Computed values

LiZnN (F-43m), +1.6% biaxial strain in the (110) plane; CHGNet 0.3.0 (machine-learned potential); softest optical mode frequency at q = 0 (negative if unstable) 219.8 cm^-1
rock-salt calcium selenide (Fm$\bar{3}$m, No. 225), +1.5% uniaxial strain along [110]; SCAN (remark: doubtful); effective mass of electrons 0.40 m0
ordered Zn$_{0.5}$Cd$_{0.5}$CuF$_{4}$ (Cmme, No. 67); r2SCAN meta-GGA (remark: doubtful: it includes the strain energy of another functional's geometry); relative energy vs. I422 ordering -1.963 meV/atom
NaMnO2 (P-1), -3% biaxial strain in the (001) plane, other dimensions held; GGA-PBEsol; maximum spin magnetic moment on a single atom 3.414 Bohr magnetons; strain energy per atom 18.98 meV/atom; average of the two in-plane principal stresses (tension taken as positive) -9.650 GPa; vs lab value: unstrained NaMnO2 (P-1): ordered moment = 2.92 μB (for Mn, neutron powder diffraction)